At the mBEEF level, cassiterite (stannic oxide) (ε_[110] = -1.5%, uniaxial) shows a volume of 12.0 A^3/atom. As measured, unstrained SnO2 (P42/mnm) has a volume of 11.92 Å³/atom (diffraction).